r²SCAN run on In4Se3S in C2/m, sheet, 1 layer (remark: doubtful) finished: electron affinity χ = 4.26 eV
HSE06 run on vacancy-ordered double perovskite rubidium hexachloroplatinate finished: theoretical electronic band gap = 3.28 eV
MACE-MPA-0+D3(BJ) (machine-learned potential) run on In4TeSe2S in Pm, monoclinic finished: ΔEf = -0.45 eV atom⁻¹
HSE06@PBE run on Mg2SnGeO6 in R3 finished: theoretical largest spacing between adjacent energy levels near the Fermi level = 4.885 eV, theoretical HOMO-LUMO energy gap ΔEHL = 4.885 eV
PBE0 run on ordered Mg0.25Zn0.75O in Pm, monoclinic, Ni_Zn defect (site 2 of 6), 1/12 substitution (remark: doubtful: the step to a band edge, which was taken from another method's bands, may not hold here) finished: theoretical largest spacing between adjacent energy levels near the Fermi level = 2.478 eV, theoretical HOMO-LUMO energy gap ΔEHL = 2.478 eV [observed: Mg0.25Zn0.75O (alloy, P63mc): band gap 3.83 eV (film, optical absorption)]
LDA run on diamond (carbon), (111)-oriented surface, 6.2 Å layer with hydrogen surface passivation finished: VBM depth below vacuum = 4.06 eV
LDA run on LaNi2Ge2(100) surface in I4/mmm, tetragonal, 8.3 Å thick film (remark: doubtful) finished: density of electronic states g(E) within roughly 0.2 eV on either side of the Fermi level = 0.673 states/eV per atom
PET-OMAD-S+D3(BJ) (machine-learned potential) run on ordered WS1.5Se0.5 in Cm, monoclinic, nanosheet, 3-layer finished: energy of cleavage = 0.96 J/m²
MACE-MPA-0 (machine-learned potential) run on Pt3SSe3Te2 in P3m1, trigonal, Se_Te⁰ defect (site 2 of 2), 36-atom supercell, elemental reference states (remark: doubtful: it includes the strain energy of another functional's geometry) finished: formation energy = -0.21 eV
HSE06@PBE run on Ge2NI in Pmn21, sheet, 1 layer finished: theoretical electronic band gap = 1.36 eV
SCAN run on Nb8C3N3 in C222, orthorhombic (remark: doubtful: it includes the strain energy of another functional's geometry) finished: mixing energy relative to Nb4N3 and Nb4C3 in the I4/mmm structure = 9.501 meV/atom
PW91 run on Ni2Cu3(001) surface in C2/m, monoclinic, 10.6 Å thick film finished: workfunction = 4.48 eV
PBEsol run on titanium nitride (TiN) finished: lattice constant a = 4.204 angstrom, density ρ = 5.532 g/cm3, mean nearest-neighbour distance = 2.102 angstrom, minimum interatomic distance = 2.102 angstrom [observed: a = 4.239 Å (293 K), density 5.43 g/cm³ (theoretical density)]
LDA run on titanium monosilicide (TiSi) in Cmmm, orthorhombic, (010)-oriented surface, 10.2 Å thick film finished: density of electronic states g(E) within roughly 0.2 eV on either side of the Fermi level = 0.725 states/eV per atom
PBEsol run on CoNi(110) surface in P4/mmm, tetragonal, 6.9 Å thick film finished: density of electronic states g(E) within roughly 0.2 eV on either side of the Fermi level = 1.355 states/eV per atom, spin polarization ratio near the Fermi energy = -76.07 %, max. atomic spin moment ms = 1.903 Bohr magnetons
LDA run on Cd2ZnS3 in P3m1, P substituting for S (site 6 of 6), 16.7% P (remark: doubtful) finished: total spin magnetic moment of the cell = 0.162 Bohr magnetons, max. atomic spin moment ms = 0.138 Bohr magnetons
SevenNet-0 (machine-learned potential) run on potassium stannate (K2SnO3) in Pnma, orthorhombic, v_O⁰ defect (next to 1 Sn), 24-atom supercell, elemental reference states finished: formation energy = 2.80 eV
PW91 run on Sc3SbAs2Se3Te6, nanosheet (remark: doubtful) finished: VBM depth below vacuum = 5.75 eV
r²SCAN run on ordered NiGe0.5Si0.5 in P2_1/m, monoclinic finished: density of electronic states g(E) within roughly 0.4 eV on either side of the Fermi level = 0.292 states/eV per atom
SCAN run on MoO3-II in P21/m, sheet, 2 layers finished: conduction-band effective mass = 0.61 m_e
PBEsol run on B2CS(11-20) surface in R3m, rhombohedral, 7.2 Å thick film finished: mean nearest-neighbour distance = 1.637 angstrom, slab thickness d between the centres of the outermost atoms = 6.278 angstrom, minimum interatomic distance = 1.458 angstrom
PBE0@PBE run on Mo3S4Se2, Cl_S defect (site 3 of 4) in a sheet, 1/12 substitution (remark: doubtful) finished: electron affinity χ = 3.27 eV
PBE+D3(BJ) run on PdTa2S3Se3 in Cm, sheet, 2 layers finished: mean nearest-neighbour distance = 2.455 angstrom, thickness excluding van der Waals radii = 9.758 angstrom, average interlayer distance d = 5.936 angstrom
PET-MAD-S 1.6+D3(BJ) (machine-learned potential) run on Sn2GeSi3N8 in Pm, monoclinic finished: compression modulus = 151 GPa